Computed values

Na2ZnSiS2Se2 [Fmm2] (-1.2% biaxial strain in the (010) plane) was studied in SCAN+rVV10, where its atomic volume equals 23 Å^3/atom.
Within MACE-MPA-0 (machine-learned potential), the cesium osmium fluoride CsOsF6 [R-3m] is found to have an atomic volume of 21 Å^3/atom.
When Rb2PtS2 (Immm) is measured, the volume is 26.33 Å³/atom (diffraction). Rb2PtS2 [Immm] was studied in WC, where its atomic volume equals 26 Å^3/atom.
Within PET-OMat-S (machine-learned potential), AgCuBaGeS3Se [P1] is found to have an atomic volume of 25 Å^3/atom.